Computed values

## Zr₃TaC₃N (space group R3m, No. 160)
r²SCAN results
bulk modulus B0: 264 GPa

## ZrCuSn₂(0 0 1) slab (space group P4/nmm, No. 129)
r²SCAN results
E_surf: 1.13 J/m2

## V4O7F5 (space group P1)
r²SCAN+U with the gap of HSE06, with independent particles results
Im(ñ) of the film at 193 nm: 1.33
refractive index n of the film at 193 nm: 1.80

## gudmundite (FeSbS)
r²SCAN+rVV10 results
atomic volume: 16.3 Å3/atom
experiment: volume 16.59 Å³/atom (diffraction)

## Ag₂CdSnSeS₃ (space group P1, No. 1)
HSE06+D3 results
ΔHf: -0.42 eV atom⁻¹

## DyNiBi(1 0 0) slab (space group F4̄3m, No. 216), spin-paired calculation
r²SCAN results
remark: may be polar
E_surf: 1.24 J/m2

## Pr₂HgO₂ (space group I4/mmm, No. 139)
r²SCAN results
ΔHf: -2.55 eV atom⁻¹

## Bi₂MgTiO₆ (space group P2₁/c, No. 14)
r²SCAN results
bulk modulus B0: 160 GPa

## SrCa₄O₅ (space group R3̄m, No. 166), carriers: electrons, per-atom: 0.1
r²SCAN results
Tc at 0.1 e/atom electron doping (r2SCAN): 0.0 K
r2SCAN-based critical temperature for superconductivity in anisotropic theory under n-type doping of 0.1 electrons per atom: 0.0 K
r2SCAN λep at 0.1 e⁻/atom doping: 0.26
Allen-Dynes logarithmic average frequency ωln for n-type doping of 0.1 carriers per atom, calculated with r2SCAN: 32.6 meV

## SrLaMnSbO₆ (space group Pc, No. 7)
r²SCAN results
shear modulus: 64 GPa
tensile modulus: 166 GPa

## Sc₂InO (space group P6₃/mmc, No. 194), temperature: 300, grain: 20, mass of: In, mass: 60.0
Boltzmann equation in r²SCAN, with In's mass set to 60 results
remark: without scattering by electrons; metallic, and in good metals electrons carry most of the heat; the lattice part leaves out scattering by electrons, so may be too high
average lattice thermal conductivity at 300 K (BTE, r2SCAN) with the atomic mass of one element changed: 11.92 W/mK
lattice thermal conductivity along the most conductive direction at 300 K (BTE, r2SCAN, atomic mass of one element changed): 13.63 W/mK
smallest principal component of the lattice thermal conductivity tensor at 300 K from the Boltzmann transport equation with r²SCAN and a modified mass for one element: 8.49 W/mK
ratio of maximum to minimum directional lattice thermal conductivity at 300 K from the Boltzmann transport equation with r2SCAN and an altered atomic mass for one element: 1.61
isotopically pure average lattice thermal conductivity at 300 K (r2SCAN, BTE, one element's mass changed): 11.93 W/mK
lattice thermal conductivity along the a axis at 300 K from the Boltzmann transport equation in r2SCAN with the atomic mass of one element changed: 13.63 W/mK

## calcite-type VBO₃, start: r²SCAN
spin-polarised G0W0@r²SCAN results
energy separation from the CBM up to the lowest empty d state in one-shot GW on r2SCAN: 0.00 eV

## Ba₂SrTeO₆ (space group R3̄, No. 148)
r²SCAN results
volumetric mass density: 6.12 g/cc
ΔE vs. competing phases: -45 meV/atom
cohesion energy: 5.08 eV atom⁻¹

## Ce₂BiN (space group P4/nmm, No. 129)
r²SCAN results
atomic volume: 26.3 Å3/atom

## LaCr2Si2C (space group P4/mmm)
r²SCAN, from the optical spectrum results
free-carrier plasma frequency ωp: 2.19 eV

## L12 TiPd₃ (space group Pm3̄m, No. 221)
r²SCAN results
volumetric mass density: 10.33 g/cc
ΔE vs. competing phases: 9 meV/atom
cohesion energy: 4.90 eV atom⁻¹
electronic DOS g(EF): 0.30 per eV per atom

## CsGa₇ (space group R3̄m, No. 166)
r²SCAN results
bulk modulus B0: 44 GPa

## Hf₄ZnN₂ (space group Cmcm, No. 63)
r²SCAN+rVV10 results
atomic volume: 14.7 Å3/atom

## CdZnSeS (space group R3m, No. 160)
r²SCAN results
lattice thermal conductivity κa at 300 K from r2SCAN BTE calculations: 5.41 W/mK
b-axis lattice thermal conductivity at 300 K from the Boltzmann transport equation with r2SCAN: 5.41 W/mK
r2SCAN BTE lattice thermal conductivity along c at 300 K: 5.89 W/mK
κ-weighted median phonon MFP (r2SCAN, BTE, 300 K): 114.7 nm
isotope-pure κph at T = 300 K, averaged over directions (BTE, r2SCAN): 5.67 W/mK
r2SCAN BTE 4ph share of heat-carrying phonon scattering at T = 300 K: 22.0 %

## Zr2Mo2C3 (space group C2/m), spin-orbit: if heavy
r²SCAN with the coupling to phonons results
r2SCAN electronic specific heat coefficient γ, including any spin-orbit correction: 10.26 mJ/(mol K²)

## RaMnS₂(1 3 0) slab (space group Cmcm, No. 63), spin-paired calculation
r²SCAN+rVV10 results
IP: 3.89 eV

## Al₂SiTe (space group I4̄2d, No. 122)
r²SCAN+rVV10 results
lattice thermal conductivity κa at 300 K from r2SCAN BTE calculations: 16.62 W/mK
b-axis lattice thermal conductivity at 300 K from the Boltzmann transport equation with r2SCAN: 16.62 W/mK
r2SCAN BTE lattice thermal conductivity along c at 300 K: 14.95 W/mK
κ-weighted median phonon MFP (r2SCAN, BTE, 300 K): 196.1 nm
isotope-pure κph at T = 300 K, averaged over directions (BTE, r2SCAN): 16.87 W/mK
r2SCAN BTE 4ph share of heat-carrying phonon scattering at T = 300 K: 8.3 %

## K₂ZrGe₂O₇ (space group C2/c, No. 15)
HSE06 with spin-orbit coupling results
difference between the direct and fundamental band gaps (HSE06+SOC): 0.03 eV
HSE06 band gap reduction due to spin-orbit coupling: 0.00 eV

## CaGeN (space group P4/nmm, No. 129)
r²SCAN results
tensile modulus: 141 GPa